Calculated properties

[PET-OMat-S (machine-learned potential)] Ru-Rh compound Ru3Rh (P-6m2, hexagonal): elastic constant C44 = 124.6 GPa, Poisson's ratio (Hill average) = 0.269, longitudinal speed of sound in a polycrystal = 6.324 km/s, transverse speed of sound in a polycrystal = 3.554 km/s, elastic Debye temperature = 490.4 K
[DFT (PBEsol)] cubic NbC, at 5 GPa: elastic constant C44 = 173.8 GPa, Poisson's ratio (Hill average) = 0.234, longitudinal speed of sound in a polycrystal = 8.912 km/s, transverse speed of sound in a polycrystal = 5.253 km/s, elastic Debye temperature = 783.1 K [experiment: NbC (Fm-3m) at ambient pressure: Debye temperature 761 K (calorimetric, per gram-atom of alloy, low-temperature heat capacity); NbC (fcc, Fm-3m) at ambient pressure: Poisson's ratio 0.21; NbC (rock salt, Fm-3m) at ambient pressure: C44 150 GPa (single crystal)]
[PET-OMAD-S (machine-learned potential)] cadmium selenide (CdSe) (Cmc21, orthorhombic): elastic constant C44 = 12.45 GPa, Poisson's ratio (Hill average) = 0.373, longitudinal speed of sound in a polycrystal = 3.527 km/s, transverse speed of sound in a polycrystal = 1.585 km/s, elastic Debye temperature = 175.0 K [experiment: CdSe (P63mc): Poisson's ratio 0.37, longitudinal speed of sound 3.68 km/s (polycrystal, 295 K, ultrasonic pulse-echo), transverse speed of sound 1.59 km/s, Debye temperature 180 K]
[DFT (PBEsol)] Ga-Cu compound GaCu2 (I4/mmm, tetragonal): elastic constant C44 = 74.02 GPa
[PET-OMat-S (machine-learned potential)] Ta-Re compound Ta2Re3 (R-3m, rhombohedral): elastic constant C44 = 133.1 GPa, Poisson's ratio (Hill average) = 0.299, longitudinal speed of sound in a polycrystal = 4.903 km/s, transverse speed of sound in a polycrystal = 2.624 km/s, elastic Debye temperature = 344.8 K
[DFT-LDA] Ag-Ni-Sn compound AgNi2Sn (Fm-3m, cubic): elastic constant C44 = 86.85 GPa, Poisson's ratio (Hill average) = 0.402
[PET-OMAD-S (machine-learned potential)] AlB2-type HfB2 (P6/mmm, hexagonal), at 5 GPa: elastic constant C44 = 236.2 GPa, Poisson's ratio (Hill average) = 0.153, longitudinal speed of sound in a polycrystal = 6.758 km/s, transverse speed of sound in a polycrystal = 4.327 km/s, elastic Debye temperature = 667.1 K [experiment: HfB2 (P6/mmm) at ambient pressure: Poisson's ratio 0.12 (298 K), Debye temperature 550 K]
[DFT (PBEsol)] MgZnSn (F-43m): elastic constant C44 = 27.93 GPa, Poisson's ratio (Hill average) = 0.303, longitudinal speed of sound in a polycrystal = 4.064 km/s, transverse speed of sound in a polycrystal = 2.160 km/s, elastic Debye temperature = 258.7 K
[DFT (PBEsol)] rock-salt TiN: elastic constant C44 = 171.0 GPa, Poisson's ratio (Hill average) = 0.227, longitudinal speed of sound in a polycrystal = 10.15 km/s, transverse speed of sound in a polycrystal = 6.032 km/s, elastic Debye temperature = 945.5 K [experiment: C44 163 GPa (cubic), Poisson's ratio 0.25, longitudinal speed of sound 9.4 km/s (Brillouin scattering), transverse speed of sound 5.72 km/s (Brillouin scattering), Debye temperature 636 K (rock-salt (B1))]
[PET-MAD-S 1.6 (machine-learned potential)] hafnium titanium niobium nitride (HfTiNbN3) (I4mm, tetragonal): elastic constant C44 = 87.19 GPa, Poisson's ratio (Hill average) = 0.270, longitudinal speed of sound in a polycrystal = 6.614 km/s, transverse speed of sound in a polycrystal = 3.715 km/s, elastic Debye temperature = 556.6 K
[DFT-LDA] rock-salt RbI, at 2 GPa: elastic constant C44 = 1.31 GPa, Poisson's ratio (Hill average) = 0.365 [experiment: RbI (Fm-3m) at ambient pressure: Poisson's ratio 0.309 (298.15 K); RbI (NaCl type, Fm-3m) at ambient pressure: C44 2.79 GPa (single crystal, 298 K)]
[PET-OMat-S+D3(BJ) (machine-learned potential)] Ga4PAsSb2 (I-42m, tetragonal): elastic constant C44 = 44.97 GPa, Poisson's ratio (Hill average) = 0.250, Vickers hardness (empirical estimate) = 5.409 GPa, longitudinal speed of sound in a polycrystal = 4.543 km/s, transverse speed of sound in a polycrystal = 2.623 km/s, elastic Debye temperature = 296.3 K
[DFT (PBE)] rock-salt CaS, at 3 GPa: elastic constant C44 = 34.04 GPa, Poisson's ratio (Hill average) = 0.239, longitudinal speed of sound in a polycrystal = 6.873 km/s, transverse speed of sound in a polycrystal = 4.025 km/s, elastic Debye temperature = 472.8 K
[PET-OMAD-S (machine-learned potential)] strontium tin silicide (SrSn2Si2) (P-3m1, trigonal): elastic constant C44 = 37.69 GPa, Poisson's ratio (Hill average) = 0.254, longitudinal speed of sound in a polycrystal = 4.038 km/s, transverse speed of sound in a polycrystal = 2.318 km/s, elastic Debye temperature = 260.1 K
[PET-OMAD-S (machine-learned potential)] Mg-Lu compound MgLu (R-3m, rhombohedral): elastic constant C44 = 20.94 GPa, Poisson's ratio (Hill average) = 0.286, longitudinal speed of sound in a polycrystal = 3.420 km/s, transverse speed of sound in a polycrystal = 1.871 km/s, elastic Debye temperature = 213.6 K
[DFT (PBEsol)] calcium cadmium antimonide (CaCd2Sb2) (P-3m1, trigonal): elastic constant C44 = 14.94 GPa, Poisson's ratio (Hill average) = 0.304, longitudinal speed of sound in a polycrystal = 3.443 km/s, transverse speed of sound in a polycrystal = 1.827 km/s, elastic Debye temperature = 200.3 K